First-principles data

MoNbSe$_{4}$ in Pmma was studied in GFN1-xTB (tight binding), where its density of states within about 0.4 eV of the Fermi level equals 0.625 states/eV per atom, its highest zone-centre vibration of the computed cell equals 273.7 cm⁻¹ and its energy relative to the Pmmn order equals -3.584 meV/atom.
In the lab, SiC (cubic, F-43m) shows a smallest direct gap of 6.0 eV (300 K). Within TASK, 4H-SiC is found to have a calculated smallest direct gap of 4.157 eV.
Within GGA-PBEsol, B6NP5 in Pmm2 is found to have an extinction coefficient at 193 nm of 3.508.
Within SevenNet-l3i5 (machine-learned potential), Co$_{6}$Nb$_{6}$Ta in R$\bar{3}$m (under biaxial strain of +1.5% in the (10$\bar{1}$0) plane) is found to have a volume of 15 Å³ per atom.
NdAuO$_{2}$ in R$\bar{3}$m was studied in GGA-PBEsol, where its formation energy equals -1.8 eV per atom.
Within r²SCAN+rVV10, TaZr$_{3}$Se$_{8}$ in R$\bar{3}$m is found to have a density of states within about 0.4 eV of the Fermi level of 0.317 states/eV per atom.
Within r²SCAN, Cr$_{3}$La$_{2}$Si in P6$_{3}$/mmc is found to have a formation energy of 0.4 eV per atom.
Within r²SCAN+D4, Rb$_{2}$KCs$_{3}$O$_{6}$ in Imm2 (under biaxial strain of +2.4% in the (001) plane) is found to have a calculated smallest direct gap of 2.076 eV.
Within GGA-PBEsol, AlIn$_{2}$Se$_{4}$ in I$\bar{4}$ is found to have a volume of 28 Å³ per atom.
Within SevenNet-0 (machine-learned potential), ordered Cd$_{0.25}$Zn$_{0.75}$S$_{0.75}$Se$_{0.25}$ in R3m (remark: without LO-TO splitting) is found to have a highest zone-center phonon frequency of 274 cm⁻¹.
Within r²SCAN, ordered Sn$_{0.1}$Si$_{0.4}$Ge$_{0.5}$ in Imm2 is found to have a volume of 23 Å³ per atom.
Within r²SCAN, Fr$_{3}$HBr$_{2}$ in P$\bar{3}$m1 (in the Fr$_{3}$HCl$_{2}$ lattice) is found to have an elastic constant C33 of 19.91 GPa, an elastic constant C44 of 13.31 GPa, a Poisson's ratio (Hill average) of 0.333, a longitudinal speed of sound in a polycrystal of 2.036 km/s, a transverse speed of sound in a polycrystal of 1.019 km/s and an elastic Debye temperature of 97.69 K.
Within GGA-PBEsol, ordered Sc$_{0.5}$In$_{0.5}$N in Cm (remark: doubtful) is found to have a mean electron effective mass of 0.32 electron masses.
Within r²SCAN, InLuSe$_{2}$ in R$\bar{3}$m (remark: without LO-TO splitting) is found to have a highest zone-center phonon frequency of 165 cm⁻¹.
FeRuBa$_{2}$O$_{6}$ in P4/mmm (P4/mmm ordered phase, 67% dissimilar pairs) was studied in SOGGA (remark: doubtful: it includes the strain energy of another functional's geometry), where its energy relative to the Fm-3m order equals 8.446 meV/atom.
2H-NbS$_{2}$ (under biaxial strain of +1.5% in the (0001) plane) was studied in r²SCAN+D3(BJ), where its volume equals 20 Å³ per atom.
Within PET-OMat-S (machine-learned potential), Ga$_{3}$AgEu in I4mm (remark: not the ground state) is found to have a formation energy of -0.4 eV per atom.
ScYO$_{4}$ in Cm (under biaxial strain of +0.5% in the (001) plane) was studied in SevenNet-0 (machine-learned potential), where its volume equals 12 Å³ per atom.
Within HSE06+D3(BJ), C$_{2}$N$_{2}$Se in Cmce is found to have a calculated smallest direct gap of 4.902 eV.
Within MS-B86bl, VZrS$_{3}$Se in Pm (+1.5% strain along [010], no Poisson relaxation) is found to have a net magnetic moment of 0.2 μB per atom.
Within EAM (force field), Al$_{8}$W in I4/mmm (under biaxial strain of -1% in the (001) plane) (remark: doubtful: it relaxed to a cell whose proportions differ from the given one's by over 8%) is found to have an energy relative to the unstrained cell of 1.030 meV/atom and a mean in-plane stress, positive in tension of -1.012 GPa.
In the lab, unstrained WMnSr2O6 (P21/c) shows a volume of 12.92 Å³/atom (diffraction). Within r²SCAN+rVV10, WMnSr$_{2}$O$_{6}$ in P2$_{1}$/c (under biaxial strain of +0.8% in the (100) plane) (remark: not the ground state) is found to have a volume of 13 Å³ per atom.
Cs$_{2}$SiF$_{6}$ in Fm$\bar{3}$m was studied in GW (G0W0 from HSE06), where its calculated band gap equals 11.6 eV.
When Pd3Co (alloy, Fm-3m) at ambient pressure is measured, the ordered moment is 2 μB (for Co, neutron diffuse scattering). Within DFT-LDA, Pd$_{3}$Co in R$\bar{3}$m (pressurized to 10 GPa) is found to have a density of states within about 0.2 eV of the Fermi level of 1.078 states/eV per atom, a mean Fermi velocity of 3.616 10⁵ m/s, a spin polarisation near the Fermi level of -38.22 %, a largest spin moment on one atom of 1.946 μB and an orbital moment of the most magnetic element of 0.110 μB.